When a neutral vacancy on the Cu sublattice in Rb2CuF5 (P4/mmm) (32-atom cell, from the pure elements) is calculated with r²SCAN, the defect formation enthalpy ΔHf is 8.19 eV.
We ran HISS+SOC on IrBiS (Pca2_1) and found that its theoretical direct band gap is 1.870 eV and its direction-averaged hole mass mh (harmonic mean) is 0.431 m0.
When Zr incorporated on the Ta sublattice in HfTa2Nb2C5 (R-3m) (1 in 8) is calculated with HSE06, the near-Fermi-level density of states (DOS, window half-width ≈ 0.4 eV) is 0.237 states/eV per atom.
When SnPtTe2S2 (P-1) is calculated with rev-vdW-DF2, the average volume per atom is 24.9 Å^3/atom.
We ran PBEsol on Au incorporated on the Mg sublattice in Mg2Y3Al (P-3m1) (1 in 12) and found that its substitutional energy is -1.39 eV.
When the (10-10) facet of Hf5MoN6 (P-62m) (9.2 Å film) is calculated with rev-vdW-DF2, the work function is 3.93 eV.
When Sc6S2Se (C2/m) is calculated with PBEsol, the theoretical electronic band gap is 0.00 eV.
When KSnH (Ama2) is calculated with PBEsol, the min. optical phonon freq. at Γ (imag. as negative) is 42.21 cm-1.
When the (010) facet of ordered GaP0.5Sb0.5 (C2/m) (5.5 Å film) is calculated with LDA (remark: doubtful: it includes the strain energy of another functional's geometry), the γ_surf is 0.78 J/m2.
We ran r²SCAN on Cu3Ru3NbIr (P3m1) and found that its mass density is 11.88 g/cm^3, its mean NN distance is 2.588 Å, its lattice parameter a is 5.418 Å, its unit-cell edge length c is 8.566 Å, its average nearest-neighbor distance around Ir (CN = 12) is 2.680 Å and its average nearest-neighbor distance around Nb (CN = 12) is 2.700 Å.
When a neutral vacancy on the Cd sublattice (site 1 of 2) in CdO (Pmmn) (24-atom cell) is calculated with LDA, the net magnetic moment of the simulation cell (spin only) is 2 Bohr magnetons and the largest local magnetic moment (spin contribution) is 0.544 Bohr magnetons.
When CoCu6 (R-3m) is calculated with r²SCAN, the near-Fermi-level density of states (DOS, window half-width ≈ 0.2 eV) is 0.385 states/eV per atom, the near-EF spin polarization is -26.19 % and the largest local magnetic moment (spin contribution) is 1.945 Bohr magnetons.
We ran PET-OMat-S (machine-learned potential) on Sc2Zn (I4/mmm) and found that its average volume per atom is 21.1 Å^3/atom.
We ran PET-MAD-S 1.6 (machine-learned potential) on Mg3Y3IrZn2 (P-62m) and found that its E_f is -0.44 eV atom⁻¹.
When the (010) facet of KMnCl3 (P2_1/m) (7.8 Å film) is calculated with HSE06 (remark: not the ground state), the theoretical electronic band gap is 5.26 eV.
When Co incorporated on the Al sublattice (4-fold site) in Mg2InAl3O8 (C2/m) (1 in 6) is calculated with HSE06, the theoretical HOMO-LUMO gap is 2.815 eV, the net magnetic moment of the simulation cell (spin only) is 4 Bohr magnetons and the largest local magnetic moment (spin contribution) is 3.109 Bohr magnetons.
We ran r²SCAN on NiAl2O4 (I4_1/amd) and found that its near-Fermi-level density of states (DOS, window half-width ≈ 0.4 eV) is 0.125 states/eV per atom, its near-EF spin polarization is -100 % and its largest local magnetic moment (spin contribution) is 1.642 Bohr magnetons.
When a neutral As vacancy (site 3 of 3) in Ga7P2As3Sb2 (P1) (28-atom cell, from the pure elements) is calculated with HSE06 (remark: doubtful: it includes the strain energy of another functional's geometry), the defect formation enthalpy ΔHf is 3.45 eV.
When Bi incorporated on the Ag sublattice in chalcopyrite AgAlSe2 (1 in 8) is calculated with revPBE0 (remark: doubtful), the theoretical largest energy gap near the Fermi level is 1.661 eV. Measurements on undoped AgAlSe2 (I-42d) find a band gap of 2.7 eV (powder, diffuse reflectance).
We ran BEEF-vdW on Ti5RhCo4 (P4/mmm) and found that its near-Fermi-level density of states (DOS, window half-width ≈ 0.2 eV) is 1.039 states/eV per atom, its near-EF spin polarization is 16.31 % and its largest local magnetic moment (spin contribution) is 0.837 Bohr magnetons.
We ran r2SCAN+rVV10 on the (11-20) surface of Ni2CuAl4 (R3m) (5.5 Å film) (remark: doubtful: the k-mesh, or the interpolation on it, may be too coarse) and found that its near-Fermi-level density of states (DOS, window half-width ≈ 0.2 eV) is 0.563 states/eV per atom.
We ran r²SCAN on the (11-20) facet of NaLiBe2P2 (P-3m1) (7.3 Å film) and found that its theoretical electronic band gap is 1.75 eV.
We ran HISS on a neutral Sn antisite on the In site (site 2 of 4) in ordered In4.5Ga0.5Sn (P4/mmm) (24-atom cell) and found that its near-Fermi-level density of states (DOS, window half-width ≈ 0.4 eV) is 0.431 states/eV per atom.
We ran HSE06 on Cd incorporated on the Ga sublattice (5-fold site) in La2Au4ZnGa3 (P-4m2) (1 in 12) and found that its near-Fermi-level density of states (DOS, window half-width ≈ 0.4 eV) is 0.455 states/eV per atom.
When the (010) surface of ZrWMoN2 (Cc) (5.2 Å film) is calculated with PBEsol, the γ_surf is 2.45 J/m2.
We ran r2SCAN+rVV10 on a neutral vacancy on the Ni sublattice (next to 2 Co, 3 Ni and 6 Si) in Co3Ni3Si4 (Pmm2) (30-atom cell, from the pure elements) (remark: doubtful: it includes the strain energy of another functional's geometry) and found that its defect formation enthalpy ΔHf is 1.68 eV.
We ran SCAN+rVV10 on Al incorporated on the O sublattice in tetragonal BaO2 (I4/mmm) (1 in 32) (remark: doubtful: it includes the strain energy of another functional's geometry) and found that its substitutional energy is 4.92 eV.
When the (010) facet of TiWO5 (Cm) (3.8 Å film) is calculated with HSE06, the theoretical direct band gap is 4.329 eV.
We ran PBEsol on Ba6Pd2Zn (P-31m) (remark: without LO-TO splitting) and found that its highest-frequency Γ mode without LO–TO splitting is 105 cm-1.
When Sc4AgAuHgAl (C2/m) is calculated with PBEsol, the E_f is -0.53 eV atom⁻¹.
We ran HSE06 on Fe incorporated on the Al sublattice (2-fold site) in BaNi2Al9 (P6/mmm) (1 in 18) and found that its substitutional energy is 0.38 eV.
We ran LDA on the (110) facet of VCr (Imma) (3.5 Å film) (remark: doubtful: it includes the strain energy of another functional's geometry) and found that its γ_surf is 3.63 J/m2.